Computed values

Crystal & Symmetry & Case & Method & Remark & Theoretical band-gap energy [eV] & lab value \\
\hline
Co$_2$PdNi$_2$ & I4/mmm & (110) surface, 3.6 Å slab & PBEsol & - & 0.00 & - \\
Sc$_2$PS & Pmmn & - & HSEsol & - & 0.00 & - \\
Sc$_6$ZnBi$_2$ & P$\bar{6}$2m & - & PBEsol & - & 0.00 & - \\
Au$_5$Cu$_4$Ge & P4/mmm & (101) surface, 9.2 Å slab & HSE06 & - & 0.00 & - \\
Ba$_3$Au & R$\bar{3}$m & (11$\bar{2}$0) surface, 9.2 Å slab & PBEsol & - & 0.00 & - \\
CsHfTe2 & R3m & - & HSE06 & - & 0.00 & - \\
MnNiSTe & R3m & sheet, 3 layers & r²SCAN+rVV10 & doubtful & 0.00 & - \\
FeIr$_2$Pd & R3m & (11$\bar{2}$0) surface, 8.1 Å slab & HSE06 & - & 0.00 & - \\
orthorhombic GdMnO$_3$ & - & (100) surface, 11.1 Å slab & HSE12 & not the ground state & 2.22 & GdMnO3 (Pnma): optical gap = 1.2 eV (roughly, taken as an indirect gap, at an unstated temperature, from a Tauc plot of absorption, on a sol-gel sample) \\
Ir$_2$AlInO$_8$ & P$\bar{1}$ & - & revTPSS & - & 0.00 & - \\
HgBiAs & R3m & (11$\bar{2}$0) surface, 6.0 Å slab & PBEsol & doubtful: the gap is so narrow that the bands may be crossed or inverted & 0.11 & - \\
Sc$_5$Bi$_4$Se & I4/mmm & (110) surface, 11.7 Å slab & HISS & - & 0.00 & - \\
Sc$_2$ZrAl$_6$ & P6/mmm & (10$\bar{1}$0) surface, 19.9 Å slab & HSE06 & - & 0.00 & - \\
HfIn$_2$ & Cmmm & (010) surface, 6.7 Å slab & AM05 & - & 0.00 & - \\
Ni$_4$Cu$_3$ & I4/mmm & (100) surface, 6.2 Å slab & HSE06 & - & 0.00 & - \\
Sr$_2$MgAu & P4/mmm & - & LDA & - & 0.00 & - \\
InGaNAs & R3m & (11-20) surface, 3.7 Å film & HSE06 & - & 2.23 & - \\
Pt$_2$Al$_3$ & P$\bar{3}$m1 & (11$\bar{2}$0) surface, 8.4 Å slab & rMS-RPBEl & - & 0.00 & - \\
MgCu2SnSe4 & Pmn21 & - & HISS+SOC & - & 1.39 & - \\
Hf3Ir3Co3Al2In & Imm2 & - & HISS & - & 0.00 & - \\
HgTeCl & P-1 & sheet, 4 layers & HSE06+D3 & - & 1.46 & - \\
Hf$_3$TiV$_2$Ta$_4$C$_{10}$ & Pm & - & HSE06 & - & 0.00 & - \\
α-Na$_2$UO$_4$ & - & (100) surface, 5.7 Å slab & HSE06 & - & 4.05 & - \\
Zn3SSeTe & Imm2 & - & HSEsol & - & 1.91 & - \\